Compound  Symmetry  Case  lab value  Theory  Remark  Result
HfZrSb2ICl  -  2D sheet  -  DFT (PBEsol)  -  average distance from each atom to its closest neighbor 2.717 Å; thickness d from the bottommost to the topmost atom 4.161 Å; lattice constant a 6.691 Å; lattice parameter b 7.704 Å; Sb-site bond length averaged over the 3 nearest neighbours 2.905 Å
marcasite FeTe2  Pnnm, No. 58  +2% uniaxial strain along [010], other dimensions held  -  DFT (PBE)  without LO-TO splitting  highest Γ-point phonon frequency 258 1/cm
MnCoTi2O6  R3  -  -  rigid-ion Morse (force field)  not the ground state  bulk modulus B0 150 GPa
ZrTiGeSi3  C2, No. 5  -3% biaxial strain in the (001) plane  -  DFT (PBE)  -  DOS within ~0.2 eV of EF 0.363 states/eV per atom; E(ε) − E(0) 27.92 meV atom⁻¹; average in-plane stress (σxx + σyy)/2 (tensile > 0) -10.01 GPa
GeSSe  -  2D sheet  -  DFT (PBE)  doubtful  ionization potential (IP) 6.01 eV
TaAs  I41md, No. 109  -  -  DFT (PBEsol)  -  formation enthalpy -0.60 eV per atom
LaYTaNbO8  P2, No. 3  -0.75% biaxial strain in the (001) plane  -  CHGNet 0.3.0+D3(BJ) (machine-learned potential)  -  average volume per atom 13.0 Å^3/atom
HfTaO4  P21/c, No. 14  -  -  DFT (PBEsol)  doubtful  DOS within ~0.4 eV of EF 0.465 states/eV per atom
Cs2Au2Br5Cl  Fmm2  -  -  PBE+D3  -  calculated smallest direct gap 0.283 eV
ZrTiO4  I-4m2, No. 119  +3% biaxial strain in the (001) plane  -  rigid-ion Morse (force field)  -  average volume per atom 13.4 Å^3/atom
TiWCo4  Pmma, No. 51  -  -  DFT (r2SCAN)  -  DOS within ~0.4 eV of EF 1.045 states/eV per atom; spin polarisation of the electronic states near the Fermi level -21.64 %; maximum local spin moment 1.649 Bohr magnetons
Ni20B6Sn3  Fm-3m  +1.5% uniaxial strain along [111]  -  PET-OMat-S (machine-learned potential)  -  E(ε) − E(0) 1.457 meV atom⁻¹; uniaxial normal stress (compression negative) 2.945 GPa
SnS  P-6m2  -  SnS (Pnma): bulk modulus 36.6 GPa (synchrotron powder XRD under pressure)  DFT (PBEsol)  -  bulk modulus B0 51 GPa
RuOCl2  -  2D sheet  -  DFT (PBE)  -  lattice constant a 3.567 Å; lattice parameter b 3.673 Å; average distance from each atom to its closest neighbor 2.121 Å; thickness d from the bottommost to the topmost atom 3.228 Å; d_min(Cl–first shell) 2.406 Å; first-shell Cl bond distance (max.) 2.406 Å
Pb2ZnReO6  Fm-3m, No. 225  on the lattice of Ba2ZnReO6  -  DFT (PBE)  -  total magnetic moment per atom 0.07 μ_B/atom
CoPdGe2  P21, No. 4  -  -  DFT (PBE)  -  formation enthalpy -0.20 eV per atom
HfZrO4  Pmmn  -  -  MACE-MPA-0 (machine-learned potential)  -  formation enthalpy -3.59 eV per atom
LiInPtSn  F-43m, No. 216  -  -  DFT (r2SCAN)  -  average volume per atom 18.1 Å^3/atom
cubic CsCdCl3  -  +1.5% biaxial strain in the (001) plane  -  r2SCAN+D3(BJ)  -  E(ε) − E(0) 2.385 meV atom⁻¹; average in-plane stress (σxx + σyy)/2 (tensile > 0) 1.043 GPa
Cu2Se  Pn-3m, No. 224  at 4.5 GPa  -  DFT (r2SCAN)  -  me* 0.24 m_0
cubic ReO3  Pm-3m, No. 221  +1.5% biaxial strain in the (110) plane, other dimensions held  -  WC  -  mean carrier speed at the Fermi energy 8.482 10⁵ m/s; E(ε) − E(0) 10.68 meV atom⁻¹; average in-plane stress (σxx + σyy)/2 (tensile > 0) 8.219 GPa
Cu2GaInSe4  I-4  -2.4% biaxial strain in the (001) plane  -  PBE0  -  calculated VBM–CBM gap 1.64 eV
Ir2Co3Ni  C2/m  -  -  DFT (PBE)  -  total magnetic moment per atom 0.92 μ_B/atom
V6PtSi  Pm-3  -2.25% biaxial strain in the (001) plane, other dimensions held  -  DFT (PBE)  doubtful  E(ε) − E(0) 22.57 meV atom⁻¹
TiSe2  -  sheet, on the lattice of TiS2  -  hybrid DFT (HSE06)  -  calculated VBM–CBM gap 0.00 eV
NaO  P42/mmc, No. 131  -  NaO (P-62m): volume 12.40 Å³/atom (diffraction)  SevenNet-l3i5 (machine-learned potential)  -  average volume per atom 17.9 Å^3/atom
Al3InN4  Pm-3m  -  -  DFT (PBE)  -  average volume per atom 9.8 Å^3/atom
willemite-II Si3N4  -  at 8 GPa  Si3N4 (P63/m) at ambient pressure: volume 10.40 Å³/atom (295 K, diffraction)  SevenNet-l3i5 (machine-learned potential)  -  average volume per atom 9.5 Å^3/atom
Y2FeCo3B4  C222, No. 21  +3.6% uniaxial strain along [001]  -  DFT (PBEsol)  -  DOS within ~0.2 eV of EF 0.396 states/eV per atom; E(ε) − E(0) 15.05 meV atom⁻¹; uniaxial normal stress (compression negative) 11.62 GPa
CuZnO2  P3m1, No. 156  -  -  PBE+D3(BJ)  -  DOS within ~0.2 eV of EF 0.644 states/eV per atom; mean carrier speed at the Fermi energy 2.215 10⁵ m/s
AlCo  C2/m, No. 12  -  -  DFT (PBEsol)  -  average volume per atom 12.4 Å^3/atom
Y4As2Se3  P-6m2, No. 187  -  -  DFT (r2SCAN)  -  lowest zone-center optical phonon frequency (negative if imaginary) 28.11 1/cm